DFT results

compound; symmetry; system; experiment; functional; remark; result
alpha-PbO; P4/nmm; +6.75% shear strain between [100] and [001]; unstrained PbO (P4/nmm): smallest direct gap 2.84 eV (300 K, optical absorption); HISS; -; computed minimum vertical band gap 3.700 eV
SrPdTl; P-62m; -; -; DFT-LDA; -; computed band gap Eg 0.0 eV
Rb3SiH7; P4/mbm, #127; -; -; PET-MAD-S 1.6 (machine-learned potential); -; softest optical mode frequency at q = 0 (negative if unstable) 29.96 cm⁻¹
K2SnF6; P-3m1; -; -; DFT (r2SCAN); -; computed band gap Eg 6.3 eV
Cd3Pb3S2Se4; P3m1, #156; -; -; DFT (r2SCAN); -; computed band gap Eg 1.4 eV
zinc silicate; I-42d, #122; -; -; TPSS; -; electron band mass 0.33 m0
SrCaPt4Sb4; P4mm; +3% biaxial strain in the (001) plane; -; rSCAN; doubtful; near-Fermi-level density of states (DOS, window half-width ≈ 0.2 eV) 0.499 states/eV per atom
A15 Cr3Ir; -; -1.5% biaxial strain in the (001) plane; -; DFT (r2SCAN); doubtful; strain perpendicular to the (001) plane 1.350 %